{"formula": "ZnTe", "sg": "F-43m", "expt.": "volume = 28.08 Å³/atom (diffraction)", "xc": "MS2", "volume [Å³/atom]": 27.9}